Calculated properties

Compound & Space group & Case & Theory & Remark & Result & expt. \\
\hline
Sc$_2$GaAlN$_4$ & I$\bar{4}$ & - & HSE03 & - & calculated largest E$_g$ near the Fermi energy 3.765 eV; calculated HOMO-LUMO gap 3.765 eV & - \\
CaZnF4 & I41/a & neutral F vacancy, 24-atom cell & LDA & - & total spin moment m$_s$ of the cell 0.965 μB; largest on-site spin moment 0.285 μB & - \\
BC$_2$N & Pmm2 & B$_\text{C}^{0}$ (next to 2 C and 2 N), pure-element reservoirs, 32-atom supercell & PET-OMat-S (machine-learned potential) & - & defect formation energy -1.0 eV & - \\
Mg$_3$Sb$_2$P$_4$ & P$\bar{4}$3m & - & WC & - & formation energy per atom -0.1 eV atom⁻¹ & - \\
zinc-blende SiC & - & - & HSE06@PBE & - & calculated largest E$_g$ near the Fermi energy 2.284 eV; calculated HOMO-LUMO gap 2.284 eV & band gap 2.39 eV (3C) \\
wurtzite InN(11$\bar{2}$0) slab & - & slab thickness = 3.5 Å & PBE & doubtful: it includes the strain energy of another functional's geometry & surface energy 1.1 J/m^2 & - \\
Mo2Se3Te & - & sheet & LDA & - & formation energy per atom -0.6 eV atom⁻¹ & - \\
ZB InP(1 1 0) slab & - & slab thickness = 16.8 Å & PBE & - & VBM depth below vacuum 5.2 eV & ionisation energy 5.69 eV ((110) face, photoelectric threshold) \\
AlGaZnO$_4$ & Imma & - & PBE & - & V/N 10 Å3/atom & - \\
ZrTe$_5$ & Cmcm & V$_\text{Zr}^{0}$, simulation box of 36 atoms & r2SCAN+D3(BJ) & - & calculated HOMO-LUMO gap 0.000 eV & - \\
PbSn$_3$O$_8$ & Cmmm & V$_\text{Sn}^{0}$ (site 1 of 2), simulation box of 24 atoms & r2SCAN+D3(BJ) & - & total spin moment m$_s$ of the cell 4 μB; largest on-site spin moment 0.434 μB & - \\
Hf$_2$SnS$_6$ & C2/m & atomically thin sheet, 1-layer & PW91 & - & CBM effective mass 0.46 m_e & - \\
Sn$_4$SSe$_2$Te & Pm & atomically thin sheet, 1-layer & rev-vdW-DF2 & - & average distance from each atom to its closest neighbor 2.750 angstrom; z$_{max}$ − z$_{min}$ of the atomic positions 8.833 angstrom; a 4.233 angstrom; length of lattice vector b 4.543 angstrom & - \\
CeNi$_2$Ge$_2$ & I4/mmm & Ga$_\text{Ge}$, Ga doping level: 10% & PBEsol & - & a 4.089 angstrom; c-axis length 9.640 angstrom; average bond length at the dopant site (5 nearest neighbors) 2.406 angstrom; change in average atomic volume 0.275 % & - \\
GeSe2 & I-42d & - & HSE06 & - & calculated largest E$_g$ near the Fermi energy 2.519 eV; calculated HOMO-LUMO gap 2.519 eV & GeSe2 (P21/c): band gap 2.74 eV (at an unstated temperature) \\
Sr$_4$As$_2$O(1 0 0) slab & I4/mmm & slab thickness = 7.2 Å & PBEsol & - & electron work function 3.0 eV & - \\
SnGeSeTe & R3m & - & PBEsol & - & V/N 26 Å3/atom & - \\
GeSiO$_4$(1 1 0) slab & I4$_1$md & slab thickness = 4.4 Å & PBE & - & average distance from each atom to its closest neighbor 1.753 angstrom; z$_{max}$ − z$_{min}$ of the slab's atomic positions 4.066 angstrom; shortest interatomic distance 1.713 angstrom & - \\
alpha-V$_2$O$_5$(0 1 0) slab & Pmmn & slab thickness = 17.5 Å & PBE+U & doubtful: it includes the strain energy of another functional's geometry & surface energy 0.5 J/m^2 & - \\
ZrNbN$_2$ & P$\bar{6}$m2 & V$_\text{Nb}^{0}$, pure-element reservoirs, 36-atom supercell & PBE & - & defect formation energy 3.1 eV & - \\
NiPtO$_4$ & P2/m & atomically thin sheet, 1-layer & PBE & - & calculated lowest direct band-gap energy E$_{dir}$ 0.582 eV & - \\
CeRh2P2 & P4/nmm & (100) surface, 4.1 Å film & MS2 & - & DOS near E$_F$ (about ±0.2 eV) 0.987 states/eV per atom & - \\
SrCaZrTiO6 & I-4 & - & LDA & - & mass per unit volume 5.000 g/cm3; average distance from each atom to its closest neighbor 2.060 angstrom; a 5.487 angstrom; c-axis length 8.002 angstrom; mean Sr–neighbor distance (8 nearest neighbors) 2.650 angstrom; mean Ca–neighbor distance (8 nearest neighbors) 2.570 angstrom & - \\
Sn$_2$GeSeTe$_2$ & P3m1 & - & PET-OMAD-S (machine-learned potential) & - & V/N 28 Å3/atom & - \\